{"compound": "BaCaAu₄Si₄", "space_group": "No. 65", "method": "SevenNet-0 (machine-learned potential)", "V/N [A^3/atom]": 20.7}
{"compound": "Mg3Hf2Ru", "space_group": "P4/mmm", "method": "r2SCAN+SOC", "formation energy from the elements [eV per atom]": -0.17}
{"compound": "In2GaN3", "space_group": "P-3m1", "method": "PBEsol", "remark": "doubtful", "CBM effective mass [mₑ]": 0.22}
{"compound": "WCuIrRh", "space_group": "No. 119", "method": "PBEsol", "formation energy from the elements [eV per atom]": -0.17}
{"compound": "Nb₄C₂SeSTe₂", "space_group": "No. 8", "method": "LDA", "remark": "doubtful: it includes the strain energy of another functional's geometry", "mixing energy relative to Nb₂CSTe and Nb₂CSeTe in the P3m1 structure [meV atom⁻¹]": 0.505}
{"compound": "Ca₂Ni₃", "space_group": "No. 164", "method": "HSE06", "V/N [A^3/atom]": 22.4}
{"compound": "Ba3Lu2O6", "space_group": "I4/mmm", "method": "r2SCAN-L", "CBM effective mass [mₑ]": 1.17}
{"compound": "CaFe₂I₆", "space_group": "No. 12", "method": "r2SCAN+rVV10", "wavenumber of the lowest-lying optical phonon at the Brillouin zone centre (negative if imaginary) [cm⁻¹]": 37.82}
{"compound": "Ni₄Au", "space_group": "No. 166", "system": "at 4 GPa", "method": "r2SCAN", "net magnetization [μB/atom]": 0.59}
{"compound": "Ir₃In", "space_group": "No. 139", "method": "PET-OMAD-S (machine-learned potential)", "G_Hill [GPa]": 143.6, "Hill Young's modulus EH [GPa]": 376.6, "elastic stiffness coefficient c11 [GPa]": 469.3, "elastic stiffness coefficient c12 [GPa]": 257.5, "elastic stiffness coefficient c13 [GPa]": 264.9, "elastic stiffness coefficient c33 [GPa]": 482.2}
{"compound": "MoAl₃", "space_group": "No. 194", "method": "r2SCAN", "V/N [A^3/atom]": 14.9, "experiment": "MoAl3 (Cm): volume = 15.11 Å³/atom (diffraction)"}
{"compound": "BiO₂", "space_group": "No. 15", "method": "HSE06", "calculated lowest direct bandgap [eV]": 2.417, "experiment": "optical gap = 2.0 eV (at an unstated temperature)"}
{"compound": "La₂ScAlO₆", "space_group": "No. 187", "method": "PBEsol", "formation energy from the elements [eV per atom]": -2.96}
{"compound": "In₃AlSb₄", "space_group": "No. 6", "method": "r2SCAN", "remark": "without LO-TO splitting", "top zone-centre optical mode [cm⁻¹]": 298}
{"compound": "infinite-layer LaNiO₂", "system": "(100) in-plane biaxial strain of -3%", "method": "r2SCAN", "remark": "doubtful; without LO-TO splitting", "top zone-centre optical mode [cm⁻¹]": 646}
{"compound": "PtGaSi", "space_group": "No. 129", "method": "HSE03+SOC", "calculated band-gap energy [eV]": 0.00}